{"compound": "ZrGeO4", "space_group": "P4/nbm, #125", "method": "PBEsol", "cell volume per atom [Å3/atom]": 10.3, "expt.": "ZrGeO4 (I41/a): volume = 10.41 Å³/atom (diffraction)"}
{"compound": "In4GaAs4N", "space_group": "I4/m, #87", "method": "LDA", "theoretical VBM–CBM gap [eV]": 0.00}
{"compound": "Hf3InN2", "space_group": "P63/mmc", "system": "Bi substituting for In, 1 in 6", "method": "AM05", "N(E) within ~0.4 eV of EF [states/eV per atom]": 0.348}
{"compound": "brownmillerite Ca2Al2O5", "system": "point defect Ge(Al) (4-fold site), site fraction 1/8", "method": "r2SCAN", "M_tot per cell [μ_B]": 1, "largest atomic spin magnetic moment [μ_B]": 0.174}
{"compound": "ordered BaSe0.4S0.4Te0.2", "space_group": "Cm, #8", "method": "PBEsol", "cell volume per atom [Å3/atom]": 35.1}
{"compound": "Ag-Al compound Ag7Al3", "space_group": "P-1, #2", "system": "point defect Sn(Al) (next to 12 Ag), site fraction 1/9", "method": "PBEsol", "substitution energy [eV]": 0.38}
{"compound": "GdH2O2Cl", "space_group": "P2_1/m, #11", "system": "point defect Hf(Gd), site fraction 1/4", "method": "HSE06", "remark": "doubtful: the result may owe much to the strain of another method's geometry", "theoretical widest band gap in the vicinity of the Fermi level [eV]": 5.105, "theoretical highest occupied to lowest unoccupied eigenvalue gap [eV]": 0.484}
{"compound": "OsO2Cl2", "space_group": "I4/mmm", "system": "sheet, 3 layers", "method": "rVV10", "remark": "doubtful: the cells may be in different spin or electronic states, so their differences needn't come from the stated change", "total magnetic moment per atom [Bohr magnetons per atom]": 0.00}
{"compound": "FeSbSe", "space_group": "P2_1/c, #14", "method": "HISS", "theoretical VBM–CBM gap [eV]": 1.17}
{"compound": "Sc5AuAl4", "space_group": "P4/mmm", "method": "HSEsol", "theoretical VBM–CBM gap [eV]": 0.00}
{"compound": "TaMo8", "space_group": "I4/mmm", "method": "PBEsol", "N(E) within ~0.2 eV of EF [states/eV per atom]": 0.555, "VRH shear modulus G [GPa]": 124.8, "Young's modulus E in the Hill approximation [GPa]": 325.0, "elastic constant C11 [GPa]": 485.3, "elastic constant C12 [GPa]": 168.3, "elastic constant C13 [GPa]": 166.7}
{"compound": "lithium yttrium arsenide Li3YAs2", "system": "slab model of the (10-10) surface, thickness t ≈ 11 Å (ordered-cell indices)", "method": "HLE16", "VBM depth below vacuum [eV]": 4.43}
{"compound": "Pd-Cu-Ag-Au compound PdCuAg3Au3", "space_group": "C2, #5", "method": "LDA", "theoretical VBM–CBM gap [eV]": 0.00}
{"compound": "ordered ZrTa0.5Nb0.5N2", "space_group": "P3m1, #156", "method": "r²SCAN-L", "N(E) within ~0.4 eV of EF [states/eV per atom]": 0.302}
{"compound": "Nb4GeC2Sb", "space_group": "P-6m2", "system": "neutral C vacancy, 32-atom cell", "method": "r²SCAN+SOC", "N(E) within ~0.4 eV of EF [states/eV per atom]": 0.428}
{"compound": "Pt-Pd-Al compound Pt2PdAl", "space_group": "Fmmm, #69", "method": "HISS", "N(E) within ~0.4 eV of EF [states/eV per atom]": 0.368}
{"compound": "Al2GaP2As", "space_group": "Imm2", "system": "(010) surface, 7.8 Å film", "method": "LDA", "electron affinity [eV]": 4.47}
{"compound": "lanthanum nickel antimonide La4Ni3Sb8", "space_group": "Fmm2, #42", "system": "point defect Pb(Sb) (site 3 of 3), site fraction 1/16", "method": "r2SCAN", "cell length a [Å]": 8.867, "cell length b [Å]": 8.847, "lattice parameter c [Å]": 20.03, "doped-site bond distance d_avg, averaged over the 3 nearest neighbours [Å]": 2.570, "per-atom volume change ΔV/V0 [%]": 0.382}
{"compound": "hafnium telluride Hf3Te2", "space_group": "I4/mmm, #139", "system": "point defect Sn(Hf) (10-fold site), site fraction 1/15", "method": "optB88-vdW", "N(E) within ~0.4 eV of EF [states/eV per atom]": 0.534}
{"compound": "A15 V3Pt", "space_group": "Pm-3n", "system": "Al substituting for Pt, 25% Al", "method": "MN12-L", "N(E) within ~0.4 eV of EF [states/eV per atom]": 0.921}
{"compound": "barium bismuth oxide BaBi2O4", "space_group": "C2/m, #12", "method": "r²SCAN+D3(BJ)", "cell volume per atom [Å3/atom]": 19.0}
{"compound": "PtSnTa2Se8", "space_group": "P3m1", "system": "neutral Se vacancy (site 7 of 8), 36-atom cell, from the pure elements", "method": "PET-OMat-S (machine-learned potential)", "remark": "doubtful: it includes the strain energy of another functional's geometry", "energy of formation [eV]": 2.39}
{"compound": "Sc-Pd compound Sc3Pd7", "space_group": "C2/m, #12", "method": "BEEF-vdW", "N(E) within ~0.2 eV of EF [states/eV per atom]": 0.338}
{"compound": "Pb2GeO4", "space_group": "Pmc21", "method": "r2SCAN", "cell volume per atom [Å3/atom]": 17.2}
{"compound": "calcium tantalum germanide CaTaGe", "space_group": "P4/nmm, #129", "method": "optPBE-vdW", "remark": "doubtful: it includes the strain energy of another functional's geometry", "enthalpy of formation [eV/atom]": -0.43}
{"compound": "orthorhombic-I HfO2", "system": "(010) slab, 5.0 Å thin film", "method": "N12", "VBM depth below vacuum [eV]": 7.11}
{"compound": "hafnium oxide Hf4O", "space_group": "Pm-3m, #221", "system": "point defect Ti(Hf) (14-fold site), site fraction 1/32", "method": "optPBE-vdW", "remark": "doubtful: it includes the strain energy of another functional's geometry", "substitution energy [eV]": 0.09}
{"compound": "LaYGeSe", "space_group": "R3m, #160", "method": "HSE06", "N(E) within ~0.4 eV of EF [states/eV per atom]": 0.187}
{"compound": "Ca2MgAsBi", "space_group": "Cmc2_1, #36", "method": "HSE06", "cell volume per atom [Å3/atom]": 28.8}
{"compound": "O1-NiO2", "space_group": "P-3m1, #164", "method": "LDA", "theoretical widest band gap in the vicinity of the Fermi level [eV]": 0.714, "theoretical highest occupied to lowest unoccupied eigenvalue gap [eV]": 0.714}
{"compound": "InGa5Sb3BiAs2", "space_group": "Pm, #6", "method": "PET-MAD-S 1.6 (machine-learned potential)", "VRH shear modulus G [GPa]": 29.42, "Young's modulus E in the Hill approximation [GPa]": 73.57, "frequency of the highest optical mode at Γ in the computed cell [1/cm]": 248.9, "mixing energy relative to InGa5Sb3As3 and InGa5Sb3Bi3 in the Pmm2 structure [meV/atom]": 8.208, "νH": 0.250, "longitudinal acoustic velocity (polycrystalline average) [km/s]": 3.892}
{"compound": "Ru3RhAl4", "space_group": "P4/mmm", "system": "Cd substituting for Al (next to 4 Rh and 4 Ru), 1 in 16", "method": "r²SCAN+SOC", "substitution energy [eV]": 2.90}